DFT results

Compound	Symmetry	Case	Method	Remark	Conduction-band effective mass [m₀]	experiment
BaSBr	#12	-	TASK	-	1.20	-
Ca$_{2}$SOCl$_{2}$	#5	-	LDA	doubtful	0.62	-
scheelite-type lutetium orthovanadate	-	sheared by +1.5% between the [001] and [100] axes	GGA-PBEsol	doubtful: the differences between the cells may be largely numerical noise or rounding	2.07	-
β-SnS	Cmcm	+1% biaxial strain in the (010) plane	GGA-PBEsol	doubtful: the gap is so narrow that the bands may be inverted	0.18	unstrained SnS (orthorhombic, Pnma): electron mass 0.45 m_e (density-of-states)
mercurous azide	#14	at 2 GPa	r2SCAN+D3(BJ)	-	1.27	-
NaLi$_{2}$Rh$_{3}$S$_{6}$	#148	-0.8% strain applied along the [0001] axis	GLLB-SC	-	0.61	-
C$_{24}$H$_{16}$	#4	at 2 GPa	r2SCAN+D3(BJ)	-	2.29	-
C$_{14}$H$_{8}$S$_{6}$	#14	at 4 GPa	vdW-DF-cx	-	1.60	-
CaGeS$_{2}$O$_{8}$	#166	-	GGA-PBEsol	-	0.56	-
cubic barium zirconate	#221	(110) biaxial strain, ε$_{∥}$ = -3%, ε$_{⊥}$ = 0	GLLB-SC	-	0.54	-
Ga$_{4}$Al$_{3}$N$_{7}$	#160	-	r2SCAN+rVV10	-	0.36	-
Mg$_{4}$Ge$_{3}$Se$_{5}$Te$_{2}$	#160	-	r²SCAN	-	0.26	-
SrCaPb$_{2}$S$_{4}$	#74	-	GGA-PBEsol	doubtful	0.32	-
zinc metatitanate	#140	-	HSE06	-	0.33	-
pyrochlore-type indium disilicate	-	ε$_{biax}$ = +1% in the (001) plane	r²SCAN	-	0.30	-
nitrous oxide	#62	at 8 GPa	GLLB-SC	doubtful	3.02	-
B$_{5}$P$_{2}$AsSb$_{2}$	#44	-	r²SCAN	-	0.37	-
Mg$_{2}$HgZnS$_{4}$	#160	-	HLE17	-	0.29	-
cuprite (cuprous oxide)	-	-	PBEsol+D3	-	0.90	electron mass 1 m_e (cuprite, single crystal, 1.2 K, magneto-absorption up to 32 T with exciton level fit)
KTlMnSnI$_{6}$	#146	-	TASK	-	0.38	-
MgCN2	R-3m	-3% uniaxial strain along [0001], other dimensions held	TM	-	0.97	-
LiCd$_{2}$GaS$_{4}$	#82	ε$_{biax}$ = +4.5% in the (001) plane	HSE06	-	0.22	-
antimony pentachloride	#194	-	rev-vdW-DF2	-	0.41	-
Y2STeH2	P-3m1	-	MS1	doubtful	0.33	-
zinc metastannate	#127	-	r2SCAN+D3(BJ)	-	0.19	-
YBiO$_{2}$Se	#63	ε$_{biax}$ = +2.4% in the (100) plane	GGA-PBEsol	doubtful	0.50	-
InGa2TeSe2	-	sheet, +1% uniaxial strain in its plane, at right angles to a shortest lattice vector	SCAN	-	0.17	-
NaAlSe$_{2}$	#122	constrained to the AgAlSe$_{2}$ lattice	r²SCAN	-	0.26	-
ScGa$_{3}$Al$_{3}$N$_{7}$	#8	under uniaxial strain of -4.5% in the [010] direction, other dimensions fixed	r²SCAN	doubtful	0.32	-
C8H7NO2	P21	-	rVV10	doubtful	4.10	-
tellurium tetraiodide	#141	under uniaxial strain of +2.25% in the [001] direction, other dimensions fixed	r2SCAN+D3(BJ)	-	1.17	-
Kr	P63/mmc	+1% uniaxial strain along [1-100]	r²SCAN	-	0.53	unstrained Kr (solid, Fm-3m): electron mass 0.5 m_e (from Wannier series of methyl iodide impurity, impurity absorption spectra)